[PBEsol] Pt5Al3 (Pbam, No. 55): modulus of rigidity (G) = 73 GPa, Young's modulus E = 196.4 GPa
[r2SCAN] Ti5Sn (P2_1/m, No. 11): average volume per atom = 18 Å³/atom
[AFQMC on cohesion (against r2SCAN)] rock-salt SrO (Fm-3m): ΔE_coh (AFQMC − DFT) = -0.08 eV per atom
[r2SCAN] half-Heusler YPdSb (F-43m): enthalpy of formation = -1.2 eV per atom
[G0W0 with the Bethe-Salpeter equation (from r2SCAN)] rock-salt CaTe (Fm-3m): energy of the lowest-lying direct excitonic state at the G₀W₀+BSE level = 4.18 eV, lowest singlet exciton binding energy based on G0W0 quasiparticle energies = 0.202 eV
[r2SCAN] TmNiGa (Pnma), (100) surface, no spin: E_surf = 1.6 J m⁻²
[AFQMC on cohesion (with the RPA's size correction)] SrAs2S4 (P1, No. 1): E_coh (AFQMC) = 3.59 eV per atom, relative correlation contribution to the cohesive energy = 51 %
[r2SCAN+rVV10] CeZrF7 (P21): enthalpy of formation = -4.2 eV per atom
[HSE06+D3] BaSnS3 (Pnma, No. 62): total magnetic moment per atom = 0.0 Bohr magnetons per atom
[r2SCAN] CoPt3O6 (Cmmm): highest magnetic moment on any atom = 2.60 Bohr magnetons, volume magnetization μ_0M = 0.00 T, energetic preference for ferromagnetism over the lowest-lying alternative ordering = -6 meV per magnetic atom
[the RPA on formation and cohesion (on r2SCAN's orbitals)] wurtzite-derived magnesium germanium nitride: random-phase-approximation (RPA) formation energy = -0.71 eV per atom, E_coh (RPA) = 4.41 eV per atom
[r2SCAN] TiVB2(001) surface (Amm2, No. 38): E_surf = 2.9 J m⁻²
[r2SCAN] Mn2Fe5 (P-1, No. 2): average volume per atom = 12 Å³/atom
[r2SCAN] MnPdGe (P-62m, No. 189): highest magnetic moment on any atom = 3.90 Bohr magnetons, volume magnetization μ_0M = 0.92 T, absolute value of the spin polarization at E_F = 1 %, energetic preference for ferromagnetism over the lowest-lying alternative ordering = 9 meV per magnetic atom [experimental value: net moment = 1.17 μB/atom (at 6 K)]
[r2SCAN] BiAl(BO3)2 (R-3, No. 148): theoretical energy gap = 4.8 eV
[r2SCAN] α-lithium boron nitride: volumetric mass density = 1.78 g/cm³, energy above the convex hull of competing phases = -200 meV/atom, cohesive energy (E_coh) = 4.37 eV per atom [experimental value: Li3BN2 (α, tetragonal, P42212): density = 1.75 g/cm³ (experimental density)]